Computed values

LDA gives Zr3CN2 [P-3m1] (remark: doubtful: it includes the strain energy of another functional's geometry) an energy relative to the C2/m ordering with 44% unlike pairs of 8.881 meV per atom. MACE-MPA-0 (machine-learned potential) predicts that beryllium sulphate [#216] has a volume per atom of 15.0 Å³/atom. When BeSO4 (I-4) is measured, the volume is 11.59 Å³/atom (diffraction). PBE gives MgMn2Se3 [#63] (+1.5% (001) biaxial strain) a longest Se bond length in the first coordination shell of 2.775 Å and an out-of-plane strain normal to (001) of -0.916 %. MACE-MPA-0 (machine-learned potential) gives fcc cobalt a VRH shear modulus G of 105.5 GPa, an aggregate Young's modulus Y (VRH) of 270.4 GPa, an elastic constant C11 of 292.8 GPa, an elastic constant C12 of 162.9 GPa and an elastic constant C44 of 146.1 GPa. Measurements on Co (Fm-3m) find a Young's modulus of 199.7 GPa (β (fcc), 298 K), a C11 of 225 GPa (298 K), a C12 of 160 GPa (298 K) and a C44 of 92 GPa (298 K). Measurements on Co (ε, hexagonal, P63/mmc) find a shear modulus of 76 GPa. r2SCAN predicts that BaCaTi2O6 [#123] has an E_form of -3.42 eV per atom. PBEsol gives NbW [#65] a density of electronic states g(E) within roughly 0.2 eV on either side of the Fermi level of 0.605 states/eV per atom and an average Fermi velocity of 7.715 10⁵ m/s. LDA gives VW2N3 [#155] (biaxially strained by +2.4% in the (0001) plane, cell otherwise fixed) a density of electronic states g(E) within roughly 0.4 eV on either side of the Fermi level of 0.525 states/eV per atom, a strain energy of 29.11 meV per atom and an average of the two in-plane principal stresses (tension taken as positive) of 19.76 GPa. r2SCAN predicts that Sc2GaBiO6 [Cm] (remark: doubtful: it includes the strain energy of another functional's geometry) has an E_form of -2.68 eV per atom. PBE0 gives PbSSe4 [#31] (in the unit cell of CdSSe4) (remark: doubtful: the step to a band edge, which was taken from another method's bands, may not hold here) a calculated E_gap of 0.00 eV. HSE06 gives MgSnSiO5 [#38] (uniaxial strain ε = +0.8% along [001]) a calculated E_gap of 4.08 eV. PBE0@PBE gives BaSrZr2O6 [#25] a calculated lowest direct bandgap of 6.151 eV. optB88-vdW predicts that 1T-PtSe2 [P-3m1] (remark: doubtful) has a density of electronic states g(E) within roughly 0.2 eV on either side of the Fermi level of 0.188 states/eV per atom and an average Fermi velocity of 3.456 10⁵ m/s. PW91 gives Fe4CoPd [Pm] a net magnetization of 2.05 μ_B/atom. PBE gives YCu4Al8 [#139] (+1% (100) biaxial strain) a density of electronic states g(E) within roughly 0.4 eV on either side of the Fermi level of 0.281 states/eV per atom and a strain energy of 1.683 meV per atom. MACE-MPA-0 (machine-learned potential) predicts that Pb2TiMnO6 [P4/mmm] (-1% biaxial strain in the (001) plane) has a volume per atom of 12.2 Å³/atom. PBEsol gives Sc3AlO6 [#146] an a-axis lattice constant of 5.185 Å, a unit cell dimension c of 13.78 Å, a mass density of 4.004 g cm⁻³ and a ⟨dNN⟩ of 1.971 Å. MACE-MPA-0 (machine-learned potential) predicts that BSb3As4 [#38] (remark: doubtful: it relaxed to a cell whose proportions differ from the given one's by over 8%) has a lowest ω_opt(Γ) (< 0 if imaginary) of 15.12 1/cm. GFN1-xTB (tight binding) gives SnSiGe2 [#160] (biaxially strained by +3% in the (0001) plane, cell otherwise fixed) a strain energy of 19.28 meV per atom and an average of the two in-plane principal stresses (tension taken as positive) of 3.671 GPa. PBE+D3(BJ) gives Mo2ReS6 [#156] (under an applied pressure of 2 GPa) (remark: doubtful) a largest atomic spin magnetic moment of 0.184 μ_B. r2SCAN gives CaCu2P2 [#139] (in the unit cell of CaPd2P2) a ⟨dNN⟩ of 2.536 Å and a ⟨d⟩ from the Cu site to its 4 NNs of 2.423 Å. r2SCAN gives In2AlP3 [P3m1] a lowest ω_opt(Γ) (< 0 if imaginary) of 52.20 1/cm. r²SCAN+rVV10 predicts that a sheet of Ge3S2Se4 (remark: doubtful) has a VBM depth below vacuum of 5.68 eV. PBE predicts that Nb3TiO8 [#12] (-4.5% (001) biaxial strain) has a longest Ti bond length in the first coordination shell of 2.006 Å and an out-of-plane strain normal to (001) of 5.140 %. LDA predicts that WMoTe4 [#6] has a density of electronic states g(E) within roughly 0.4 eV on either side of the Fermi level of 0.338 states/eV per atom.